compound & symmetry & case & observed & method & remark & result \\
\hline
In₃Cu₄Ni₄Pd & #156 & at 6 GPa & - & BLYP & - & D(E) averaged from about 0.4 eV below to about 0.4 eV above E_F 0.491 states/eV per atom \\
H₄CdO₂F₂ & #12 & - & - & r2SCAN+rVV10 & - & theoretical smallest valence-to-conduction band gap at the same k-point 4.528 eV \\
AgBaF₆ & #12 & - & - & r²SCAN & - & D(E) averaged from about 0.2 eV below to about 0.2 eV above E_F 0.403 states/eV per atom \\
HfIn₃Sc₃Se₈ & #166 & - & - & MACE-MPA-0 (machine-learned potential) & - & elastic constant C44 18.87 GPa; Poisson's ratio ν_H in the Hill approximation 0.214; polycrystalline longitudinal elastic wave velocity v_l 3.510 km s⁻¹; v_t (polycrystal) 2.117 km s⁻¹; Debye temperature derived from elastic moduli 231.6 K \\
VZrHfS₆ & #146 & with the lattice vectors of HfZrVSe₆ & - & vdW-DF & - & D(E) averaged from about 0.2 eV below to about 0.2 eV above E_F 0.534 states/eV per atom; spin polarisation near the Fermi level 99.13 %; maximum site-projected spin moment 1.112 Bohr magnetons \\
AgHgPS4 & I-4 & - & - & r²SCAN & - & heat of formation -0.28 eV atom⁻¹ \\
ZrNbV4 & Cm & - & - & HSE & - & heat of formation 0.01 eV atom⁻¹ \\
Cu₃W & #225 & -3.6% (001) biaxial strain, out-of-plane dimension fixed & - & WC & - & D(E) averaged from about 0.2 eV below to about 0.2 eV above E_F 0.544 states/eV per atom; mean Fermi speed 3.640 10⁵ m/s \\
Cu₂CaO₃ & #59 & biaxially strained by +1% in the (001) plane & - & r²SCAN & - & theoretical band gap E_g 0.00 eV \\
NbSe₂ (niobium diselenide) & #205 & - & NbSe2 (P-6m2): volume = 22.24 Å³/atom (diffraction) & r2SCAN+D3(BJ) & - & average volume per atom 21.4 Å³/atom \\
PdS₆Br₂ & #2 & - & - & r2SCAN+rVV10 & doubtful & effective mass of electrons 1.23 m_e \\
SrTa₂O₆ (strontium metatantalate) & #162 & biaxially strained by +2.4% in the (101̄0) plane & unstrained SrTa2O6 (Pnma): volume = 13.12 Å³/atom (diffraction) & HSE & - & average volume per atom 15.0 Å³/atom \\
Ga4AlBP6 & P3m1 & - & - & SCAN & - & theoretical smallest valence-to-conduction band gap at the same k-point 0.977 eV \\
Sn₂PtLaSi & #107 & - & - & r²SCAN & - & average volume per atom 23.0 Å³/atom \\
Cr2Te2BrI & Pmm2 & spins alternating (010) planes & - & rev-vdW-DF2 & - & D(E) averaged from about 0.4 eV below to about 0.4 eV above E_F 0.292 states/eV per atom; maximum site-projected spin moment 3.025 Bohr magnetons; energy difference ΔE relative to the ferromagnetically initialised solution 71.94 meV per Cr atom \\
MgGeO3 & P21/m & at 1 GPa & - & r2SCAN+D3(BJ) & - & effective mass of electrons 0.38 m_e \\
RbBrCl₂ & #166 & +2% (0001) biaxial strain, out-of-plane dimension fixed & - & DFT-LDA & doubtful & direction-averaged hole mass m_h (harmonic mean) 2.358 m_e \\
Mg2PdCu3 & R-3m & - & - & PET-OMat-S (machine-learned potential) & without LO-TO splitting & top zone-centre optical mode 305 cm⁻¹ \\
Mo₂TiSe₆ & #156 & - & - & v2-sregTM & - & D(E) averaged from about 0.2 eV below to about 0.2 eV above E_F 0.166 states/eV per atom \\
CoGaF₆ & #148 & - & - & r²SCAN & - & D(E) averaged from about 0.2 eV below to about 0.2 eV above E_F 0.647 states/eV per atom; spin polarisation near the Fermi level -100 %; maximum site-projected spin moment 3.247 Bohr magnetons \\
Ba₂SH₂ & #139 & with the lattice vectors of Ra₂SH₂ & - & HSE & - & onset energy of strong light absorption (abs. coeff. 10/μm) 4.070 eV; R(589 nm) 12.78 %; index of refraction at 589 nm 2.113; extinction coefficient at 589 nm 0.000; index of refraction at 193 nm 2.168; extinction coefficient at 193 nm 1.663 \\
Li₂Ba₂SbBi & #187 & - & - & r²SCAN & - & effective mass of electrons 0.37 m_e \\
ordered Sc₀.₇₅Al₀.₂₅N & #10 & biaxially strained by +1.5% in the (100) plane & - & r²SCAN & - & average volume per atom 11.0 Å³/atom \\
Mg₃As₂O₈ & #64 & - & - & HSE & - & theoretical smallest valence-to-conduction band gap at the same k-point 5.126 eV \\
V2MoGe2 & P4/mbm & +2% biaxial strain in the (110) plane, other dimensions held & - & DFT-LDA & - & D(E) averaged from about 0.2 eV below to about 0.2 eV above E_F 0.968 states/eV per atom \\
GaFeInF₆ & #5 & - & - & rMS-RPBEl & - & magnetization M 0.44 μB per atom \\
Al₂Ga₂PAs₃ & #156 & - & - & MACE-MPA-0 (machine-learned potential) & - & average volume per atom 22.9 Å³/atom \\
SrPb4Se4S & Immm & - & - & HSE & - & unit-cell edge length a 4.351 Å; unit cell dimension b 6.138 Å; lattice parameter c 21.77 Å; crystal density 7.222 g/cm3; ⟨d_NN⟩ 3.056 Å \\
Al₁₀NiCo₃Ti₂ & #38 & +1.6% axial strain along [010] at fixed cross-section & - & r2SCAN+rVV10 & - & D(E) averaged from about 0.4 eV below to about 0.4 eV above E_F 0.431 states/eV per atom \\
Al₄Ru₅Ti & #123 & - & - & WC & - & D(E) averaged from about 0.2 eV below to about 0.2 eV above E_F 0.772 states/eV per atom \\
Ni₃Mo & #59 & - & - & GGA-PBEsol & - & R(589 nm) 65.37 %; index of refraction at 589 nm 4.946; extinction coefficient at 589 nm 4.666; index of refraction at 193 nm 0.990 \\
tetragonal CHN & I4mm & at 0.5 GPa & - & rVV10 & - & average volume per atom 11.8 Å³/atom \\